Compound & Space group & Case & Theory & Result & experiment \\
\hline
BaBeSiO4 & P63 & - & PBE & net magnetization 0.00 μB/atom & - \\
monoclinic CsTlF$_{4}$ & P2$_{1}$/c & - & r2SCAN+rVV10 & volume per atom 18.9 Å3/atom & - \\
cubic Ba$_{2}$RhNbO$_{6}$ & Fm$\bar{3}$m & - & r2SCAN & net magnetization 0.00 μB/atom & - \\
trigonal Ca$_{2}$Ga$_{3}$Al & P3m1 & - & r2SCAN & net magnetization 0.00 μB/atom & - \\
tetragonal HfCu$_{2}$Si$_{2}$ & I4/mmm & NSP calculation & r2SCAN & volume per atom 14.0 Å3/atom & - \\
Na3FeO3 & P-1 & - & r2SCAN & ρ$_{calc}$ 2.98 g/cm^3; crystal binding energy relative to isolated atoms 3.99 eV per atom & - \\
monoclinic LiMn$_{3}$O$_{6}$ & Cm & - & r2SCAN+U & ρ$_{calc}$ 4.61 g/cm^3; decomposition energy (negative if stable) 12 meV atom⁻¹ & - \\
rhombohedral CsAgF$_{2}$ & R$\bar{3}$m & - & r2SCAN & net magnetization 0.00 μB/atom & - \\
trigonal LaNiAsO$_{6}$ & P312 & - & r2SCAN & net magnetization 0.00 μB/atom & - \\
orthorhombic CaCO$_{3}$ & P2$_{1}$2$_{1}$2$_{1}$ & - & r2SCAN & calculated energy gap 5.76 eV & - \\
HfAuAl & P-6m2 & - & r2SCAN & formation enthalpy -0.59 eV per atom & - \\
tetragonal LaOCl & P4/nmm & - & r2SCAN+D4 & calculated energy gap 4.54 eV & - \\
orthorhombic LiHfTiO$_{4}$ & Imma & NSP calculation & r2SCAN & formation enthalpy -3.17 eV per atom & - \\
orthorhombic K$_{2}$PdH$_{2}$ & Immm & - & PBE & volume per atom 18.9 Å3/atom & - \\
rhombohedral Ba$_{2}$PdTe & R$\bar{3}$m & - & HSE06 & calculated energy gap 1.10 eV & - \\
cubic TaNi$_{2}$ & Fd$\bar{3}$m & NSP calculation & r2SCAN & volume per atom 12.6 Å3/atom & TaNi2 (I4/mmm): volume = 13.23 Å³/atom (diffraction) \\
ZnPtO3 & R-3 & - & r2SCAN & ρ$_{calc}$ 9.44 g/cm^3; decomposition energy (negative if stable) 39 meV atom⁻¹; crystal binding energy relative to isolated atoms 4.15 eV per atom & - \\
trigonal Pt$_{2}$In$_{3}$ & P$\bar{3}$m1 & - & r2SCAN & ρ$_{calc}$ 12.13 g/cm^3; decomposition energy (negative if stable) 6 meV atom⁻¹; crystal binding energy relative to isolated atoms 4.31 eV per atom; electronic DOS g(E$_{F}$) 0.20 per eV per atom & - \\
orthorhombic TlAsTeO$_{6}$ & Imma & - & HSE06 & calculated energy gap 2.22 eV & - \\
orthorhombic LuPtGe & Pnma & - & r2SCAN & electronic DOS g(E$_{F}$) 0.344 per eV per atom & - \\
triclinic CoV$_{2}$O$_{6}$ & P$\bar{1}$ & - & r2SCAN+U & formation enthalpy -2.11 eV per atom & - \\
α-GaN & - & - & DD-r2SCANH with spin-orbit coupling & energy by which the lowest direct gap exceeds the band gap with the DD-r2SCANH functional 0.00 eV & - \\
orthorhombic HfMnSi & Pnma & - & r2SCAN with spin-orbit coupling in second variation & μ$_{orb}$ of the most magnetic atom (r2SCAN) 0.009 μ_B & - \\
tetragonal HfPt$_{4}$ & P4/mmm & - & r2SCAN & volume per atom 15.9 Å3/atom & - \\